Computed values

With rev-vdW-DF2, we obtain for CuTe (P63/mmc) a volume of 21 Å³ per atom. In the lab, CuTe (Pmmn) shows a volume of 22.45 Å³/atom (diffraction). With DFT (LDA), we obtain for Pt3PdSi4 (Pm) a volume of 15 Å³ per atom.